DFT results

C$_{6}$Cl$_{4}$S$_{4}$ (P2$_{1}$/c) by r2SCAN+D3(BJ) => hole conductivity effective mass (directional harmonic mean) 2.975 m_e
PAt$_{3}$ (R-3), -0.75% biaxial strain in the (0001) plane by HSE06+D3(BJ) => atomic volume 36.4 Å³/atom
V2RhPt (P4/mmm) by hybrid DFT (HSE06) => calculated energy band gap 0.00 eV
MnAg$_{8}$Cu$_{2}$ (C2/m) by PBEsol+DMFT => largest long-lived d-shell local moment in the paramagnetic state 3.868 μB, highest instantaneous on-site magnetic moment of the d electrons 3.935 μB
Hf$_{2}$TiPd$_{4}$P$_{4}$ (Pm) by GAM => calculated energy band gap 0.00 eV
AuSbSn (R-3m) by DFT-LDA => E$_{f}$ -0.07 eV atom⁻¹
Hg$_{3}$S$_{2}$Te (Cc), P1 order by TPSS => calculated energy band gap 0.00 eV
NbPd (P2/m) by DFT (r2SCAN) => density of states within about 0.2 eV of the Fermi energy 0.693 states/eV per atom
HfFeSi (P4/nmm) by MACE-MPA-0 (machine-learned potential) => C$_{44}$ 61.95 GPa, Poisson's ratio from the Hill-averaged bulk and shear moduli 0.315, polycrystalline longitudinal elastic wave velocity v$_{l}$ 4.938 km/s, aggregate shear-wave velocity V$_{S}$ 2.566 km/s, θ$_{D}$ from elastic constants 346.9 K
ordered HgSe$_{0.8}$Te$_{0.2}$ (P3m1), -0.5% uniaxial strain along [0001] by PET-OMAD-S (machine-learned potential) => atomic volume 29.9 Å³/atom
C$_{4}$H$_{4}$N$_{6}$O$_{5}$ (P2$_{1}$/c) by MS-B86bl => m$_{e}$* 2.34 m_e
CuHg$_{2}$GaSe$_{4}$ (Fmm2) by DFT (r2SCAN) => density ρ 6.912 g/cm3, average nearest-neighbor distance ⟨d$_{NN}$⟩ 2.494 Å
Fe$_{6}$Ga$_{2}$N (P4/mmm), +1.6% biaxial strain in the (001) plane by hybrid DFT (HSE06) => calculated energy band gap 0.00 eV
C$_{5}$H$_{4}$N$_{2}$O$_{3}$S$_{2}$ (P-1) by r2SCAN+D3(BJ)-ATM => hole conductivity effective mass (directional harmonic mean) 1.883 m_e
C$_{8}$H$_{20}$AsLiO$_{4}$ (C2/c), at 6 GPa by rVV10 => atomic volume 7.0 Å³/atom
Ta$_{2}$AgO$_{6}$ (P-1) by PET-OMat-S (machine-learned potential) (remark: without LO-TO splitting) => highest-frequency Γ mode without LO–TO splitting 807 cm-1
C$_{6}$F$_{8}$O$_{4}$ (P-1), +1.5% uniaxial strain along [100] by B3PW91 => calculated minimum direct band gap 4.920 eV
C$_{14}$H$_{6}$Mn$_{2}$O$_{6}$ (P-1), at 1.5 GPa by HSE06+D3 => unit cell dimension a 6.501 Å, lattice constant b 6.641 Å, lattice parameter c 8.058 Å, density ρ 2.057 g/cm3, average nearest-neighbor distance ⟨d$_{NN}$⟩ 1.182 Å, shortest H–neighbor distance in the first coordination shell 1.073 Å [experimental value: C14H6Mn2O6 (P-1): a = 6.764, b = 6.99, c = 8.232 Å (single crystal, 150 K, single-crystal X-ray diffraction, on the paper's own axes)]
La$_{2}$MnPd$_{3}$P$_{4}$ (P-4m2) by DFT-LDA (remark: not the ground state) => density of states within about 0.2 eV of the Fermi energy 0.512 states/eV per atom, spin polarisation near the Fermi level -37.17 %, largest local spin magnetic moment μ$_{spin}$ 2.762 μB
Rb$_{2}$MnF$_{6}$ (P6$_{3}$mc), spins alternating (0001) planes by hybrid DFT (HSE06) => calculated minimum direct band gap 5.672 eV, largest local spin magnetic moment μ$_{spin}$ 2.889 μB
C$_{10}$H$_{6}$O$_{6}$ (C2/c), at 4.5 GPa by HSE06+D3(BJ) => calculated minimum direct band gap 3.112 eV, hole conductivity effective mass (directional harmonic mean) 1.703 m_e
C$_{4}$O$_{2}$S$_{4}$ (P2$_{1}$/c), at 1.5 GPa by HSE06+D3 => atomic volume 15.8 Å³/atom [experimental value: C4O2S4 (P21/c) at ambient pressure: volume = 17.27 Å³/atom (293 K, diffraction)]
MnPt$_{6}$Ni (P4/mmm) by DFT (PBEsol) => total magnetic moment per atom 0.61 μB/atom
WTi$_{2}$S$_{2}$Te$_{4}$ (P3m1) by r2SCAN+D3(BJ) => density ρ 6.485 g/cm3, average nearest-neighbor distance ⟨d$_{NN}$⟩ 2.651 Å, unit cell dimension a 3.475 Å, lattice parameter c 20.92 Å, mean bond length between the Ti site and its 6 nearest neighbours 2.734 Å
CrTe3Se8 (P-3m1) by rev-vdW-DF2 => E$_{f}$ -0.11 eV atom⁻¹
Y$_{2}$Hf$_{3}$N$_{4}$ (P-3m1), on the lattice of Sc2Hf3N4 by HSEsol (remark: doubtful) => density of states within about 0.2 eV of the Fermi energy 0.229 states/eV per atom
MgCd$_{3}$SSe$_{3}$ (P3m1) by r2SCAN+rVV10 => m$_{e}$* 0.14 m_e
Pb$_{4}$SnS$_{3}$Te$_{2}$ (R3m) by hybrid DFT (HSE06) => calculated energy band gap 0.74 eV
YFeIrSi$_{2}$ (I-4m2) by hybrid DFT (HSE06) => bulk elastic modulus 169 GPa
AuAg4NiSn2 (Amm2) by DFT (r2SCAN) => density of states within about 0.2 eV of the Fermi energy 0.371 states/eV per atom
GaNBr (C2/m) by r2SCAN+rVV10 => E$_{f}$ -0.41 eV atom⁻¹
SrO2 (Pnma), +1.6% biaxial strain in the (001) plane, other dimensions held by DFT (r2SCAN) => median of the energy distribution of optical transitions 9.969 eV, average in-plane stress (tensile positive) 2.641 GPa